Calculated properties

formula	symmetry	case	functional	remark	result	experiment
lanthanum iron aluminum oxide La2FeAlO6	P4/mmm	-	LDA+U	doubtful	maximum spin magnetic moment on a single atom 4.070 μ_B	-
zinc telluride ZnTe	-	-	PBE0@PBE	-	theoretical band gap 2.9 eV	band gap = 2.26 eV (298 K)
GeS	-	2D form	DFT (LDA)	doubtful: it relaxed to a cell whose proportions differ from the given one's by over 8%	lowest zone-center optical phonon frequency (negative if imaginary) 77.28 cm-1	-
beta-CuCl	-	under biaxial strain of -1.5% in the (0001) plane	DFT-PBE	-	theoretical smallest valence-to-conduction band gap at the same k-point 0.586 eV	unstrained CuCl (F-43m): band gap = 3.3 eV (at the zone centre)
scandium tantalum oxide ScTaO4	Pnc2	-	DFT-r2SCAN	doubtful: it includes the strain energy of another functional's geometry	heat of formation -3.5 eV per atom	-
CaF2-type CoSi2	-	under biaxial strain of -1% in the (001) plane	DFT-PBEsol	-	mean density of states in a window of roughly ±0.2 eV centred on E_F 0.338 states/eV per atom; ⟨v_F⟩ 7.538 10⁵ m/s; total energy per atom referenced to zero strain 1.970 meV per atom; average of the two in-plane principal stresses (tension taken as positive) -2.343 GPa	-
Pb2SnSe3	I4/mmm	-	DFT-PBEsol	-	lattice parameter a 4.279 Å; c lattice constant 18.16 Å; ρ 7.695 g cm⁻³; average nearest-neighbor distance 2.997 Å; minimum distance from Sn to its nearest neighbors 2.969 Å; d_max from Sn to its first coordination shell 3.025 Å	-
δ′-Ti2N	-	under biaxial strain of -0.75% in the (001) plane	DFT-PBEsol	-	V/N 12 Å³/atom	unstrained Ti2N (I41/amd): volume = 12.58 Å³/atom (diffraction)